Computed values

| Compound | Symmetry | Case | observed | Theory | a-axis lattice constant [Å] | Unit-cell parameter b [Å] | c-axis lattice parameter [Å] | ρ [g/cc] | Nearest-neighbor distance averaged over all atoms [Å] | Shortest H nearest-neighbour distance [Å] |
|---|---|---|---|---|---|---|---|---|---|---|
| triclinic C₁₄H₁₄N₄O₆ | P1̄, #2 | under 6 GPa pressure | C14H14N4O6 (P-1): a = 3.671, b = 7.603, c = 12.478 Å (single crystal, 100 K, single-crystal X-ray diffraction, on the paper's own axes) | r2SCAN+D3(BJ) | 3.265 | 7.157 | 12.07 | 2.004 | 1.129 | 1.016 |